C8H6Br2N2 [Pca2_1, no. 29] by rVV10 (remark: without LO-TO splitting) => highest phonon wavenumber at q = 0 (without LO–TO splitting) 3290 cm⁻¹
SbCl5 [P21/c], at 2 GPa by rVV10 (remark: without LO-TO splitting) => highest phonon wavenumber at q = 0 (without LO–TO splitting) 358 cm⁻¹
Sc5HfN6 [C2/m, no. 12] by PET-OMAD-S (machine-learned potential) (remark: without LO-TO splitting) => highest phonon wavenumber at q = 0 (without LO–TO splitting) 640 cm⁻¹
BaRuAs [P4/nmm, no. 129] by HSE06+D3(BJ) (remark: without LO-TO splitting) => highest phonon wavenumber at q = 0 (without LO–TO splitting) 293 cm⁻¹
NaCu2LaSb2 [P-3m1, no. 164] by PET-OMAD-S (machine-learned potential) (remark: without LO-TO splitting) => highest phonon wavenumber at q = 0 (without LO–TO splitting) 193 cm⁻¹
NbTiIr6 [P-6m2] by PET-OMAD-S (machine-learned potential) (remark: without LO-TO splitting) => highest phonon wavenumber at q = 0 (without LO–TO splitting) 254 cm⁻¹
C12H10Cl2ZnN2O4 [P-1] by rVV10 (remark: without LO-TO splitting) => highest phonon wavenumber at q = 0 (without LO–TO splitting) 3130 cm⁻¹
KAgBa2Sb2 [P-6m2, no. 187] by SevenNet-l3i5 (machine-learned potential) (remark: without LO-TO splitting) => highest phonon wavenumber at q = 0 (without LO–TO splitting) 112 cm⁻¹
Zn2TaN3 [C2/m] by DFT-PBEsol (remark: without LO-TO splitting) => highest phonon wavenumber at q = 0 (without LO–TO splitting) 691 cm⁻¹
SrCa2MoN4 [Pmn2_1, no. 31] by PET-MAD-S 1.6 (machine-learned potential) (remark: without LO-TO splitting) => highest phonon wavenumber at q = 0 (without LO–TO splitting) 843 cm⁻¹
Ti5Ni3 [P4/mmm] by SevenNet-0 (machine-learned potential) (remark: without LO-TO splitting) => highest phonon wavenumber at q = 0 (without LO–TO splitting) 252 cm⁻¹
carbon diselenide [P4_2/mnm, no. 136], pressure: 2 GPa by DFT (LDA) (remark: without LO-TO splitting) => highest phonon wavenumber at q = 0 (without LO–TO splitting) 1299 cm⁻¹
ZrRhGa [P-6m2, no. 187] by DFT-PBEsol (remark: without LO-TO splitting) => highest phonon wavenumber at q = 0 (without LO–TO splitting) 242 cm⁻¹
Zn2AlNSe2 [Cmc2_1, no. 36] by DFT-PBEsol (remark: without LO-TO splitting) => highest phonon wavenumber at q = 0 (without LO–TO splitting) 746 cm⁻¹
Ir6LiAl5 [Cmmm, no. 65] by PET-MAD-S 1.6 (machine-learned potential) (remark: without LO-TO splitting) => highest phonon wavenumber at q = 0 (without LO–TO splitting) 487 cm⁻¹
carbon dioxide [P4_2/mnm, no. 136], pressure: 1 GPa by PBEsol+D3(BJ)-ATM (remark: without LO-TO splitting) => highest phonon wavenumber at q = 0 (without LO–TO splitting) 2343 cm⁻¹ [observed: CO2 (alpha-CO2 (cubic), Pa-3): highest zone-centre phonon = 2344 cm⁻¹ (film, 65 K, infrared transmission spectroscopy)]